Simulation summary

formula & method & lattice constant a [Å] & ρ_calc [g/cm^3] & average nearest-neighbour interatomic distance [Å] & average bond length from S to its 4 closest atoms [Å] & lab value \\
\hline
zinc-blende ZnS & hybrid DFT (HSE06) & 5.425 & 4.053 & 2.349 & 2.349 & a = 5.41 Å (quoted from Landolt-Börnstein), density 4 g/cm³ (sphalerite, specific gravity) \\